First-principles data

monoclinic ordered Hf<sub>0.25</sub>Ti<sub>0.75</sub>O<sub>2</sub> (#12), under uniaxial strain of +1.6% in the [001] direction; DFT-PBE; unit cell dimension a 9.291 angstrom; length of lattice vector b 6.066 angstrom; unit-cell edge length c 4.783 angstrom; volumetric mass density 5.545 g/cm³; average nearest-neighbour interatomic distance 1.974 angstrom; minimum first-shell distance around Ti 1.951 angstrom
tetragonal zirconia; DFT (LDA) (remark: doubtful: it includes the strain energy of another functional's geometry); E<sub>f</sub> -3.81 eV/atom [lab value: ZrO2 (monoclinic, P21/c): formation enthalpy -3.804 eV/atom]
InAlO3 (R-3c); SevenNet-l3i5 (machine-learned potential); incompressibility 171 GPa
wurtzite aluminum phosphide, under uniaxial strain of +1% in the [1-100] direction; DFT-PBE (remark: without LO-TO splitting); highest phonon wavenumber at q = 0 (without LO–TO splitting) 423 1/cm
rhombohedral VMoC<sub>2</sub> (#166); DFT-PBE (remark: doubtful: it includes the strain energy of another functional's geometry); E<sub>f</sub> -0.20 eV/atom
orthorhombic AgInBi (#44), under uniaxial strain of +2% in the [010] direction; DFT-PBEsol; cell volume per atom 24.1 Å³/atom
cubic SrTiO3 (Pm-3m), +1.2% uniaxial strain along [110]; DFT-PBEsol (remark: without LO-TO splitting); highest phonon wavenumber at q = 0 (without LO–TO splitting) 534 1/cm [lab value: unstrained SrTiO3 (cubic perovskite, Pm-3m): highest zone-centre phonon 546 cm⁻¹ (earlier experimental reports)]
monoclinic ordered Ge<sub>0.3125</sub>Si<sub>0.6875</sub> (#6); PBE0@PBE; computed band-gap energy 1.62 eV